First-principles data

TiSe$_2$, ultrathin sheet
functional: HSEsol
theoretical band gap: 0.00 eV

MgNi [Pm$\bar{3}$m, No. 221]
functional: PET-MAD-S 1.6 (machine-learned potential)
volume: 13.6 Å³/atom

α-cristobalite SiO$_2$ [P4$_1$2$_1$2, No. 92]
functional: PBE
theoretical smallest direct gap: 5.777 eV
experiment: SiO2 (P42/mnm): optical gap 8.75 eV (single crystal, 290 K, optical absorption threshold)

TaC [P6$_3$mc, No. 186]
functional: PBEsol
density of states within about 0.2 eV of the Fermi level: 0.355 states/eV per atom